First-principles data

LiBi₃S₅ (C2/m)
functional: r²SCAN+rVV10
magnetic moment: 0.00 μB/atom

AlTi3N2 (P63/mmc)
functional: DFT-r2SCAN
density: 4.64 g/cm³
energy above competing phases: 15 meV/atom
cohesive energy: 6.04 eV/atom
states at Fermi level: 0.50 per eV per atom

TaNb₂InC₂ (R3m)
functional: DFT-r2SCAN
formation energy: -0.61 eV/atom

Cs2SiAs2 (Ibam)
functional: r²SCAN+rVV10
density: 4.22 g/cm³
energy above competing phases: -95 meV/atom
cohesive energy: 3.12 eV/atom

lead diformate (P2₁/c)
functional: DFT-r2SCAN
density: 4.26 g/cm³
energy above competing phases: 148 meV/atom
cohesive energy: 4.82 eV/atom

AgZn₂InSe₄ (I4̄2m)
functional: DFT-r2SCAN
density: 5.50 g/cm³
energy above competing phases: 16 meV/atom
cohesive energy: 2.97 eV/atom

V₃N₂ (R3̄m)
functional: DFT-r2SCAN
formation energy: -1.08 eV/atom

La₂YbPd₂ (Cmmm)
functional: DFT-PBE
magnetic moment: 0.00 μB/atom

Mo2NH (R-3m)
functional: isotropic Eliashberg theory in PBEsol
superconducting temperature by isotropic Eliashberg theory: 9.9 K

PtAuZn₂ (P4/mmm)
functional: DFT-r2SCAN
spin polarisation of the current, negative for the minority spin: 0.0 %

LiSi₂P₅ (C2/m)
functional: r²SCAN+rVV10
volume: 20.3 Å³/atom

ScRh6P4 (P-6m2)
functional: DFT-r2SCAN
volume: 13.8 Å³/atom

KScO₂ (R3̄m)
functional: DFT-r2SCAN
density: 3.53 g/cm³
energy above competing phases: -115 meV/atom
cohesive energy: 5.66 eV/atom
experiment: density = 3.46 g/cm³ (α-NaFeO2 type, powder)

MoPt (Pmma)
functional: phonons alone in PBEsol, at 300 K
mean free path of electrons at 300 K: 5.6 nm

BaSrYH₇ (Cm)
functional: DFT-HSE06
theoretical band gap: 1.50 eV

NaInTe₂ (I4̄2d)
functional: DFT-r2SCAN
volume: 38.4 Å³/atom
experiment: NaInTe2 (I4/mcm): volume = 31.53 Å³/atom (diffraction)

bismuth sulphide (P6₃mc), temperature: 300, bands: hse06, carriers: electrons, doping: 19
functional: perturbation theory (r²SCAN)
electronic permittivity, as AMSET was given it: 11.3

Pb₃Nb₄O₁₃ (R3m)
functional: DFT-r2SCAN
formation energy: -2.48 eV/atom

Ga₃S₄ (Pnnm)
functional: r²SCAN, of the electrons alone, at long wavelengths
refractive index: 2.383
birefringence: 0.088

MgRhTe (F4̄3m)
functional: DFT-r2SCAN
theoretical band gap: 0.00 eV

BeGe₂F₆ (C2)
functional: r²SCAN+rVV10
lowest optical vibration: 62 cm⁻¹
highest vibration at Γ, with the longitudinal shift: 889 cm⁻¹
total width of the hyperbolic ranges: 493 cm⁻¹

Ba₂Pd (R3̄m)
functional: linear response in r²SCAN
electron-phonon coupling λ in r2SCAN: 0.14

AsSeI (P2₁/c)
functional: DFT-HSE06
theoretical band gap: 2.05 eV

perovskite dysprosium orthochromite
functional: r²SCAN+U
density: 7.99 g/cm³
energy above competing phases: -68 meV/atom
experiment: density = 7850 kg/m³

copper(II) sulphide (R3m)
functional: DFT-PBEsol
formation energy: -0.23 eV/atom
experiment: CuS (hexagonal, P63/mmc): formation enthalpy = -52.3 kJ/mol (298 K)

NaCa₂Cu₃Sb₃ (Pnma)
functional: DFT-r2SCAN
magnetic moment: 0.00 μB/atom

Li₂CaZrSe₄ (C2)
functional: DFT-r2SCAN
magnetic moment: 0.00 μB/atom

Tl₃NbS₄ (I4̄3m)
functional: r²SCAN+rVV10
hole mass in the heaviest direction: 0.95 mₑ
holes' distance to the next band at their edge: 0.51 eV
electrons' least distance to the next band, among the states near their edge: 0.06 eV
holes' least distance to the next band, among the states near their edge: 0.27 eV
distance from the electrons' edge to the other spin's: 0.00 eV
distance from the holes' edge to the other spin's: 0.00 eV

AgICl₂ (C2/m)
functional: r²SCAN+D4
theoretical least direct gap: 0.93 eV

CuNiF₆ (R3̄)
functional: r²SCAN+U
density: 4.37 g/cm³
energy above competing phases: 21 meV/atom

PrInSn₂ (P4/mmm)
functional: DFT-r2SCAN
formation energy: -0.55 eV/atom

Na₅AlS₄ (P4̄2m)
functional: DFT-HSE06
formation energy: -1.21 eV/atom